Calculated properties

γ-CuI in F4̄3m, cubic was studied in PBE0, where its calculated band-gap energy equals 3.40 eV. Measurements on CuI (F-43m) find a band gap of 2.95 eV.
Within DFT (LDA), a nanosheet of rhombohedral SbGaSe₂Te in R3m, rhombohedral (3 layers) (remark: doubtful: it includes the strain energy of another functional's geometry) is found to have an energy of cleavage of 0.34 J/m2.
monoclinic TiAlSi in Pm, monoclinic was studied in DFT (r2SCAN), where its atomic volume equals 15.0 Å³/atom.
As_Te (next to 3 In and 3 Sb) in a sheet of InSbTe₃ (1 in 12) was studied in PET-OMAD-S (machine-learned potential), where its substitution energy equals 0.83 eV.
Within rVV10, neutral Vac_Ge in trigonal Ge₂Sc₂Te₅ in P3̄m1, trigonal (36-atom cell, from the pure elements) is found to have an E_f of 0.40 eV.
The (100) facet of monoclinic IrCoGeSi in P2₁, monoclinic (4.7 Å film) was studied in DFT-PBE, where its surface energy equals 1.15 J/m2.
The (11-20) surface of Ni2AuInBi in P3m1 (8.7 Å film) was studied in DFT-PBEsol, where its work function Φ equals 4.49 eV.
BaSrNbTiO6 in P4/nmm was studied in MACE-MPA-0 (machine-learned potential), where its modulus of rigidity (Hill average) equals 88.74 GPa, its aggregate Young's modulus Y (VRH) equals 225.5 GPa, its elastic stiffness constant C11 equals 282.4 GPa, its elastic stiffness constant C12 equals 116.3 GPa, its elastic stiffness constant C13 equals 96.96 GPa and its elastic stiffness constant C33 equals 290.0 GPa.
The (010) facet of orthorhombic HfSiO₄ in Cmmm, orthorhombic (13.0 Å film) was studied in HSE06@PBE, where its ionisation energy equals 8.54 eV.
Within DFT-PBE, the (11-20) surface of InBP2 in R3m (3.7 Å film) is found to have a surface energy of 0.10 J/m2.
The (010) facet of orthorhombic WMo₂ in Fmmm, orthorhombic (4.4 Å film) was studied in rev-vdW-DF2 (remark: doubtful: it includes the strain energy of another functional's geometry), where its surface energy equals 3.15 J/m2.
The (001) facet of tetragonal TaNb₂C₃ in I4/mmm, tetragonal (13.4 Å film) was studied in DFT-PBE, where its average DOS within approximately ±0.2 eV of the Fermi level equals 0.320 states/eV per atom.
monoclinic ZrTiCu₂ in Cm, monoclinic was studied in EAM (force field) (remark: doubtful: it relaxed to a cell whose proportions differ from the given one's by over 8%), where its B0 equals 110 GPa.
Within rev-vdW-DF2, neutral Vac_W (next to 5 S and 1 Se) in monoclinic W₃S₄Se₂ in Cm, monoclinic (27-atom cell, from the pure elements) is found to have an E_f of 6.08 eV.
Within DFT-PBEsol, Hf substituting for Ti in alpha-Ti in P63/mmc (2.78% Hf) is found to have an average DOS within approximately ±0.4 eV of the Fermi level of 1.195 states/eV per atom.
Within HSE06@PBE, the (100) surface of α-PbO2-type SnO2 in Pbcn (7.2 Å film) is found to have a calculated smallest direct gap of 2.789 eV. As measured, SnO2 (Pbcn) has a band gap of 3.79 eV (film, (100) face, optical transmittance).
Within MACE-MPA-0 (machine-learned potential), the (11-20) surface of Ga2Al2N3P in P3m1 (8.3 Å film) is found to have a surface energy of 0.98 J/m2.
The (001) facet of ε-Ti₂N in P4₂/mnm, tetragonal (6.0 Å film) was studied in r2SCAN+rVV10, where its work function Φ equals 3.20 eV.
cubic Ba₂TaSnO₆ in Fm3̄m, cubic was studied in SevenNet-0 (machine-learned potential) (remark: doubtful: the cell and its end members may not have kept one structure), where its alloy formation enthalpy from the Pm3̄m parent compounds BaSnO₃ and BaTaO₃ equals -27.48 meV per atom.
Neutral Hf_Ta in tetragonal HfTaC₂ in P4/mmm, tetragonal (32-atom cell) was studied in rev-vdW-DF2, where its average DOS within approximately ±0.4 eV of the Fermi level equals 0.222 states/eV per atom.
Within DFT-PBE, the (010) surface of FeB-type TiSi in Pnma (3.6 Å film) is found to have a surface energy of 1.94 J/m2.
Within DFT-PBE, the (100) surface of ScAlO3 in C2/m (12.5 Å film) is found to have a CBM depth below vacuum of 2.29 eV.
Within PET-OMat-S (machine-learned potential), a neutral Co-on-Ti antisite in TiNbCo4 in F-43m (24-atom cell, from the pure elements) is found to have an E_f of 1.07 eV.
Within DFT (r2SCAN), the (11-20) surface of CuPt-ordered InGaSb2 in R3m (6.7 Å film) is found to have a surface energy of 0.49 J/m2.
A slab cut parallel to the (0001) plane of TaMo₄ (about 14 Å thick ({111} on the underlying cubic axes), with W for the outermost Mo) was studied in DFT (r2SCAN), where its calculated band-gap energy equals 0.00 eV.
Within LAK, neutral Au_Pb in orthorhombic Au₂PbP₂ in Cmcm, orthorhombic (30-atom cell) is found to have an average DOS within approximately ±0.4 eV of the Fermi level of 0.300 states/eV per atom.
The (11-20) surface of CdScInO4 in R3m (8.7 Å film) was studied in DFT-PBE, where its CBM depth below vacuum equals 4.02 eV.
Within DFT-PBE, the (010) facet of monoclinic InAlO₃ in Cc, monoclinic (6.1 Å film) is found to have an ionisation energy of 6.40 eV.
Hf substituting for W in W in Im-3m (1 in 32) was studied in DFT-PBE, where its unit-cell parameter a equals 3.191 angstrom, its average distance from the dopant site to its 8 nearest neighbors equals 2.804 angstrom and its volume change per atom equals 0.736 %.
The (110) facet of hawleyite (CdS) (12.4 Å film) was studied in PET-OMat-S (machine-learned potential), where its surface energy equals 0.35 J/m2.
F_O (site 6 of 6) in monoclinic Mg₂Ga₃AlO₈ in Cm, monoclinic (6.25% F) was studied in DFT-PBE (remark: doubtful), where its total spin magnetic moment of the cell equals 0.124 μB and its largest atomic spin magnetic moment equals 0.038 μB.
Within DFT (r2SCAN), hcp Y in P63/mmc is found to have a unit-cell parameter a of 3.685 angstrom and a c lattice constant of 5.703 angstrom. Measurements on it find a = 3.64, c = 5.744 Å (hcp).